- L10 TiGa in #123: SCAN volume 15.4 Å³/atom
- ordered chalcopyrite ZnSnP2: GGA-PBE computed smallest direct gap 0.682 eV; vs measured: band gap = 1.66 eV (298 K, direct)
- CrSBr, freestanding sheet, +2.4% uniaxial strain in its plane, at right angles to a shortest lattice vector: HSE06 ionization energy 7.13 eV
- HfWSi2 in #123: revTPSS density of states within about 0.2 eV of the Fermi level 0.618 states/eV per atom, mean Fermi velocity 3.887 10⁵ m/s
- In3PAs2 in Imm2: GFN1-xTB (tight binding) shear modulus (Hill average) 16.99 GPa, Young's modulus (Hill average) 46.41 GPa, Poisson's ratio (Hill average) 0.365, Vickers hardness (empirical estimate) 2.566 GPa, longitudinal speed of sound in a polycrystal 3.894 km/s, transverse speed of sound in a polycrystal 1.793 km/s
- ordered In0.75Ga0.25Sb in #8, -0.5% biaxial strain in the (001) plane: GGA-PBE lattice constant a 15.24 Å, lattice constant b 4.605 Å, lattice constant c 8.022 Å, density 5.396 g/cm³, mean distance to the nearest neighbour 2.779 Å, shortest distance from Sb to its first shell of neighbours 2.693 Å
- Pb3HfZr2Se9 in #156: LDA (remark: doubtful: the gap is so narrow that the bands may be crossed or inverted) computed band gap 0.05 eV
- Li2NiTiS4 in P2/m, -1% uniaxial strain along [001]: GGA-PBEsol density of states within about 0.2 eV of the Fermi level 0.542 states/eV per atom, spin polarisation near the Fermi level -12.38 %, largest spin moment on one atom 0.322 μB, energy relative to the unstrained cell 0.366 meV/atom, uniaxial stress, positive in tension -0.475 GPa
- SiC in #25, +1.5% biaxial strain in the (100) plane: LDA density of states within about 0.4 eV of the Fermi level 0.136 states/eV per atom
- LaYAl2O6 in #121, -2% biaxial strain in the (001) plane: PET-OMat-S (machine-learned potential) volume 10.5 Å³/atom
- PaIr3 in #221, +2.4% biaxial strain in the (001) plane, other dimensions held: r²SCAN density of states within about 0.2 eV of the Fermi level 0.477 states/eV per atom, mean Fermi velocity 6.174 10⁵ m/s, energy relative to the unstrained cell 35.29 meV/atom, mean in-plane stress, positive in tension 13.24 GPa
- Cd2ZnSSe2 in Cm, -1% biaxial strain in the (100) plane: r²SCAN lattice constant a 15.48 Å, lattice constant b 4.106 Å, lattice constant c 9.913 Å, density 5.242 g/cm³, mean distance to the nearest neighbour 2.496 Å, shortest distance from S to its first shell of neighbours 2.379 Å
- IrCuAl6 in #187, at 2.5 GPa: WC density of states within about 0.2 eV of the Fermi level 0.324 states/eV per atom
- Sb2O5 in Cmmm: MACE-MPA-0 (machine-learned potential) formation energy -1.36 eV/atom; vs measured: Sb2O5 (C2/c): formation enthalpy = -229.6 kcal/mol (calorimetry)
- beta-PbF2: LDA (remark: without LO-TO splitting) highest zone-center phonon frequency 260 cm-1; vs measured: highest zone-centre phonon = 257 cm⁻¹ (300 K, Raman scattering)
- ordered W0.75Mo0.25S1.5Te0.5 in #6: r²SCAN+D3(BJ) mean electron effective mass 0.64 m_e